Calculated properties

LDA predicts that Al3Rh2Ti [Pm, #6] has an average DOS within approximately ±0.2 eV of the Fermi level of 0.507 states/eV per atom.

r2SCAN+D3(BJ)-ATM gives HfZnO3 [R3c, #161] (on the lattice of ZnGeO3) (remark: without LO-TO splitting) a top zone-centre optical mode of 891 cm⁻¹.

r2SCAN+rVV10 predicts that CuNiTi [I4mm, #107] has a ΔE_f of -0.32 eV per atom.

LDA predicts that TlPdMg4 [I422, #97] has an average DOS within approximately ±0.2 eV of the Fermi level of 0.362 states/eV per atom.

PBEsol predicts that Mg4SrK [F-43m, #216] (remark: without LO-TO splitting) has a top zone-centre optical mode of 230 cm⁻¹.

MS2 gives TaVSi4 [Cm] (on the lattice of TaNbSi4) an average DOS within approximately ±0.2 eV of the Fermi level of 0.598 states/eV per atom.

HSE06 predicts that Mo5Nb3 [C2, #5] has a ΔE_f of -0.12 eV per atom.

MACE-MPA-0 (machine-learned potential) gives Fe3VZr2 [R-3m, #166] (remark: without LO-TO splitting) a top zone-centre optical mode of 289 cm⁻¹.

SevenNet-l3i5+D3(BJ) (machine-learned potential) predicts that ZnCu2GeS3Te [Cm, #8] (remark: without LO-TO splitting) has a top zone-centre optical mode of 338 cm⁻¹.

evGW0@PBEsol predicts that B8 barium monoxide has a calculated band-gap energy of 3.92 eV. Experimentally, BaO (Fm-3m) has a band gap of 3.8 eV.

PBEsol gives SnSTe [I2_12_12_1, #24] (-2% uniaxial strain along [100]) a strain energy of 0.762 meV per atom and a uniaxial stress (tension positive) of -0.372 GPa.

r2SCAN+D3(BJ) predicts that 3R-molybdenum diselenide (-3% uniaxial strain along [11-20]) has a lowest zone-center optical phonon frequency (negative if imaginary) of 171.0 cm⁻¹.

r2SCAN+SOC gives Cd3PCl3 [Pm, #6] a volume per atom of 30.1 Å³ per atom. As measured, Cd3PCl3 (P-3m1) has a volume of 25.71 Å³/atom (diffraction).

r2SCAN predicts that Nb3Hf2TiC3 [R3, #146] has an average DOS within approximately ±0.2 eV of the Fermi level of 0.959 states/eV per atom.

PBEsol gives Ag2BeSiTe4 [I-4, #82] a ΔE_f of -0.11 eV per atom.

r2SCAN gives Lu2C3N6 [C2/m, #12] a calculated band-gap energy of 2.75 eV.

r2SCAN predicts that Ga2NbMg [P4/mmm, #123] has an elastic stiffness constant C13 of 83.44 GPa, an elastic stiffness constant C33 of 191.1 GPa, an elastic stiffness constant C44 of 75.28 GPa, a VRH Poisson's ratio of 0.263, an aggregate compressional wave velocity V_P of 5.455 km/s and a speed of sound (shear waves, polycrystal) of 3.095 km/s.

revPBE0 predicts that CsCN (cesium cyanide) [Pmmn, #59] has a calculated band-gap energy of 7.44 eV.

HSE06 gives LaRu2GeP [I4mm] an elastic stiffness constant C33 of 159.6 GPa, an elastic stiffness constant C44 of 90.85 GPa, a VRH Poisson's ratio of 0.221, an aggregate compressional wave velocity V_P of 5.562 km/s, a speed of sound (shear waves, polycrystal) of 3.330 km/s and a θ_D^el of 421.6 K.

PBEsol predicts that SrBaK2I6 [R3, #146] has an orientationally averaged effective hole mass (harmonic average) of 0.930 m0, a VRH shear modulus G of 3.52 GPa, an E_Hill of 9.70 GPa, an elastic stiffness constant C11 of 19.41 GPa and an elastic stiffness constant C12 of 13.11 GPa.

PBEsol gives Li4PoTe [P4/mmm, #123] a low-frequency dielectric constant of 8.8.

MEAM (force field) predicts that MoPt2-type Pt2V (-2.25% biaxial strain in the (010) plane, other dimensions held) (remark: without LO-TO splitting) has a top zone-centre optical mode of 243 cm⁻¹.

LDA gives InPt2TiCa [I-4m2, #119] a ΔE_f of -0.74 eV per atom.

PBEsol gives Al4Fe5Si [P4/mmm, #123] (-1.5% biaxial strain in the (110) plane) a lowest zone-center optical phonon frequency (negative if imaginary) of 111.7 cm⁻¹.